Compound; Space group; Case; Theory; Remark; Volume per atom [Å³ per atom]; experiment
Hf; Im-3m, no. 229; -; MS-B86bl; -; 21.6; Hf (P63/mmc): volume = 22.35 Å³/atom (diffraction)
C2H8ClN5O; P-1, no. 2; -; PET-OMAD-S+D3(BJ) (machine-learned potential); -; 9.2; volume = 9.67 Å³/atom (120 K, diffraction)
chalcopyrite GaAgS2; -; -; r2SCAN; -; 21.5; volume = 21.15 Å³/atom (diffraction)
NbRb3SeTe3; R3m, no. 160; -; HSE06; -; 42.8; -
BSe; Fm-3m, no. 225; -; rev-vdW-DF2; -; 13.1; -
Cd2SrF6; C2/m, no. 12; -; PBEsol; -; 17.2; -
HgZn4SeTe4; I4mm, no. 107; -; r2SCAN; -; 25.3; -
Co3Pt2Mn; C2/m, no. 12; -0.75% uniaxial strain along [010]; PET-OMat-S (machine-learned potential); -; 11.9; -
Ru4RhNi; P3m1; -; HSE06; -; 12.9; -
GeSiCSn; I212121, no. 24; -1% uniaxial strain along [010]; r2SCAN; -; 17.9; -
KBaMo6Te6; P-6; -; HSE06; -; 26.5; -
C4H6N2S2Ge; Pmmn, no. 59; -; SevenNet-0+D3(BJ) (machine-learned potential); -; 12.1; -
rock-salt YN; -; -; rSCAN; -; 14.6; volume = 14.65 Å³/atom (diffraction)
LaNiO6Cl; P312; -; HISS; not the ground state; 11.6; -
SnCuSiP3; Cm, no. 8; -; r2SCAN; -; 20.0; -
Fe2RhOsLa4Si8; Cm, no. 8; +0.5% biaxial strain in the (001) plane; PBEsol; -; 18.2; -